(100)-oriented orthorhombic As2 Hg1 Mg2 surface in Ibca by r2SCAN (remark: perhaps lowered by a distortion) => surface formation energy 0.61 J m⁻²
rhombohedral In1 S6 Zr3 in R-3 by r2SCAN+rVV10 => density 3.70 g/cm3, E<sub>compound</sub> − E<sub>competing</sub> phases 38 meV/atom, cohesive energy per atom 5.49 eV per atom, total density of states (TDOS) at E<sub>F</sub> 0.31 per eV per atom
3R-MoSeS in R3m by r2SCAN+rVV10 => calculated energy band gap 0.93 eV [measured: MoSeS (Janus 1H monolayer, P3m1): optical gap = 1.75 eV (monolayer, 77 K, photoluminescence)]
tetragonal Cu4 Ge2 Pd1 Rh4 Zn7 in P4/mmm by RPBE (remark: relaxed again to a volume 8% larger than its try's) => ΔE_H (RPBE) -0.23 eV
tetragonal Rh3 Sc1 Sn2 Sr1 in P4/nmm by r2SCAN+rVV10 => density 8.03 g/cm3, E<sub>compound</sub> − E<sub>competing</sub> phases -11 meV/atom, cohesive energy per atom 5.23 eV per atom, total density of states (TDOS) at E<sub>F</sub> 0.28 per eV per atom
α-Al<sub>2</sub>S<sub>3</sub> by r2SCAN+rVV10, with faces that a learned potential relaxed and DFT didn't => E<sub>form</sub> of a 5 nm particle from MLFF-relaxed slabs not re-relaxed in DFT -1.133 eV per atom
CsKLi2Mn4As4 in P4mm by r2SCAN => total magnetic moment per atom 0.00 Bohr magnetons per atom
La4FeIr5 in C2/m by r2SCAN => total magnetic moment per atom 0.00 Bohr magnetons per atom
tetragonal Hf2 Hg1 Ir1 in P4/nmm by r2SCAN => modulus of rigidity 44 GPa, modulus of elasticity in tension 119 GPa
Sr8Al12AsO24I in P-43m by r2SCAN => modulus of rigidity 37 GPa, modulus of elasticity in tension 96 GPa
Al4SiC4 in I-42m by r2SCAN => modulus of rigidity 137 GPa, modulus of elasticity in tension 323 GPa
InSiAsO6 in P312 by r2SCAN+rVV10 => bulk modulus 217 GPa
hexagonal Ga5 Pt6 Zn1 in P-62m by PBEsol => mean atomic volume 16.6 Å3/atom
(0001)-oriented rhombohedral B1 O3 Pb1 surface in R-3 by r2SCAN => E<sub>vac</sub> − E<sub>VBM</sub> 5.40 eV
monoclinic Ga1 Si1 Y2 in P2<sub>1</sub>/m by r2SCAN (remark: the magnetic order is undecided) => largest atomic magnetic moment 0.10 μ_B, volume magnetization μ<sub>0M</sub> 0.00 T, unsigned degree of spin polarisation at E<sub>F</sub> 0.00 %, energy by which FM order is favored over the best competing order -4 meV per magnetic atom
orthorhombic Gd1 O3 Sc1 in Pnma by r2SCAN => total magnetic moment per atom 0.00 Bohr magnetons per atom